Calculations on SnSi3 (Imm2) (-1.6% uniaxial strain along [001]) with DFT-PBEsol yield a lowest zone-center optical phonon frequency (negative if imaginary) of 42.95 cm⁻¹. With PET-OMat-S+D3(BJ) (machine-learned potential), we obtain for NaSnSb (R3m) a volume per atom of 30.5 A^3/atom. With r2SCAN+rVV10, we obtain for PdNiGe (P4/nmm) (+1% strain applied along the [001] axis) a N(E) within ~0.2 eV of E_F of 0.164 states/eV per atom, a strain energy E_s of 0.916 meV/atom and a uniaxial stress (+ tensile, − compressive) of 2.127 GPa. With DFT-PBEsol, we obtain for Nb4Ru3Mo2 (P-3m1) (remark: doubtful: the average over energy may be far from the value at the Fermi level itself, and can even change the other way) a N(E) within ~0.2 eV of E_F of 0.978 states/eV per atom. With DFT-PBEsol, we obtain for Ru2Co (P63/mmc) (on the lattice of Fe2Co) a N(E) within ~0.2 eV of E_F of 1.374 states/eV per atom, a degree of spin polarisation around E_F of 8.52 % and a largest single-site spin moment (m_max) of 0.470 μB. With DFT-r2SCAN, we obtain for iridium a lattice parameter along the a axis of 3.844 Å, a crystal density of 22.48 g/cm3, a mean nearest-neighbour distance of 2.718 Å, a d_min(Ir–first shell) of 2.718 Å and a maximum first-shell bond length around iridium of 2.718 Å. When it is measured, a = 3.84 Å (fcc, 298 K) and the density is 22.56 g/cm³ (fcc, 293.15 K). With DFT-HSE06, we obtain for CuNbO3 (C2/m) (ε_biax = +1% in the (001) plane) a volume per atom of 14.3 A^3/atom. When unstrained CuNbO3 (C2/m) is measured, the volume is 13.54 Å³/atom (diffraction). With DFT (LDA), we obtain for WMo2S5Se (P3m1) a computed direct band gap of 1.178 eV. Calculations on Ti2Se (P63/mmc) (ε_biax = -3.6% in the (0001) plane) with DFT-r2SCAN yield a volume per atom of 16.6 A^3/atom. In the lab, unstrained Ti2Se (Pnnm) shows a volume of 16.46 Å³/atom (diffraction). Calculations on Li5NBr2 (Immm) with DFT-HSE06 yield a lattice parameter along the a axis of 3.881 Å, a cell length b of 6.019 Å, a length of lattice vector c of 11.74 Å, a crystal density of 2.526 g/cm3, a mean nearest-neighbour distance of 2.099 Å and a d_min(Br–first shell) of 2.669 Å. As measured, Li5NBr2 (Immm) has a = 6.024, b = 11.796, c = 3.907 Å (powder X-ray diffraction, on the paper's own axes). Calculations on Zr4NiSn (I422) (in the Zr4NiGe lattice) with WC yield a N(E) within ~0.2 eV of E_F of 1.124 states/eV per atom. With PET-OMAD-S (machine-learned potential), we obtain for HfCoNiSi3 (R3m) (+1% biaxial strain in (0001), no Poisson relaxation) a lowest zone-center optical phonon frequency (negative if imaginary) of 106.3 cm⁻¹.